First-principles data

Cd4Zn3Te7 in #44, Sb incorporated on the Cd sublattice (SbCd) (site 4 of 4), 1 out of 8 by HSE06 hybrid DFT → calculated widest gap near the Fermi level 0.617 eV, calculated gap between filled and empty levels 0.617 eV, net spin moment of the cell 1 μB, largest spin moment on one atom 0.379 μB
YCuP in #109 by r2SCAN meta-GGA → density of states within about 0.2 eV of the Fermi level 0.397 states/eV per atom
FrPbCO3F(11-20) in #187, t_film = 13.5 Å by GGA-PBEsol → electron affinity 2.2 eV
ordered PbSe0.5Te0.5(100) in #141, t_film = 9.4 Å by HISS+SOC → calculated smallest direct gap 0.326 eV; vs experimental value: bulk PbSe0.5Te0.5 (alloy, Fm-3m): band gap = 0.3 eV (300 K, optical gap)